Task: estimate the r²SCAN result for PbV2O6 in P-3.
Answer: net spin moment 0.00 μB per atom

Q: What does r²SCAN give for LaNiZn in P-62m?
A: The Drude plasma frequency calculated with r2SCAN is 3.62 eV, the ρ(300 K) for 8 nm × 8 nm wire from r2SCAN is 58.1 micro-ohm cm, the phonon contribution to the resistivity at 77 K (Ziman formula, r2SCAN meta-GGA) is 15.34 micro-ohm cm, the r2SCAN relative temperature coefficient of the electron-phonon resistivity, d(ln ρ)/dT, at 300 K is 0.343 % per K, the Drude momentum relaxation time at T = 300 K calculated with r²SCAN is 5.1 fs and the ratio of the resistivity along the least conductive direction to that along the most conductive is 1.78.

Q: What does r2SCAN+rVV10 give for ZrCl in P-3m1?
A: The atomic volume is 22.1 Å³ per atom.
In the lab, ZrCl (R-3m) shows a volume of 22.37 Å³/atom (diffraction).

Q: What does derived from perturbation theory for the dielectric response (r2SCAN) give for Pb2OS in P2_1/m?
A: The difference between the in-plane principal refractive indices is 0.206.